DFT results

| Compound | Space group | Functional | Result | measured |
|---|---|---|---|---|
| BaO6PdSi2 | I4/mmm | r²SCAN+rVV10 | calculated direct band gap 2.00 eV | - |
| CdI2-type Cl2V | P-3m1 | HSE06 hybrid DFT | calculated direct band gap 4.35 eV; theoretical density 2.68 g/cm³ | density = 3.09 g/cm³ (hexagonal) |
| lithium thallium indium fluoride (LiTl2InF6) | Fm-3m | HSE06 hybrid DFT | calculated direct band gap 5.28 eV; calculated electronic band gap Eg with SOC included 5.11 eV; theoretical density 6.97 g/cm³; decomposition energy (negative if stable) 21 meV atom⁻¹ | - |
| ilmenite-type CaO3Sn | - | HSE06 hybrid DFT | calculated direct band gap 5.13 eV; theoretical density 5.15 g/cm³; decomposition energy (negative if stable) -10 meV atom⁻¹ | CaO3Sn (perovskite type, Pnma): density = 5.572 g/cm³ (X-ray cell volume) |
| cesium lutetium chloride (Cs3Lu2Cl9) | R3m | HSE06 hybrid DFT | calculated direct band gap 6.31 eV | - |
| Br2I2Nb | Cm | r²SCAN+rVV10 | calculated direct band gap 0.63 eV | - |
| In3AlF6 | Immm | HSE06 hybrid DFT | calculated direct band gap 3.95 eV | - |
| sodium palladium hydride (Na2PdH3) | Cmmm | r²SCANh | calculated direct band gap 2.34 eV; theoretical density 2.93 g/cm³ | - |
| Au2IBr | P42cm | HSE06 hybrid DFT | calculated direct band gap 2.41 eV | - |
| F6NaP | F-43m | PBE0 | calculated direct band gap 10.58 eV; theoretical density 2.54 g/cm³; decomposition energy (negative if stable) 42 meV atom⁻¹ | F6NaP (Fm-3m): density = 2.369 g/cm³ (298 K) |
| cesium nickel chloride (CsNiCl3) | P63/mmc | r²SCAN+U | calculated direct band gap 3.45 eV | optical gap = 3.51 eV (powder, diffuse reflectance) |
| Cs2MgO4Si | I-4 | HSE06 hybrid DFT | calculated direct band gap 6.00 eV | - |
| ClNa4O4V | P-1 | DFT (PBE) | calculated direct band gap 3.76 eV | - |
| NASICON-type As3NaO12Zr2 | - | HSE06 hybrid DFT | calculated direct band gap 5.98 eV | - |
| I3RhTe6 | R-3c | HSE06 hybrid DFT | calculated direct band gap 1.47 eV | - |
| monoclinic Bi2O3 | - | HSE06 hybrid DFT | calculated direct band gap 3.51 eV | Bi2O3 (β, tetragonal, P-421c): band gap = 2.58 eV |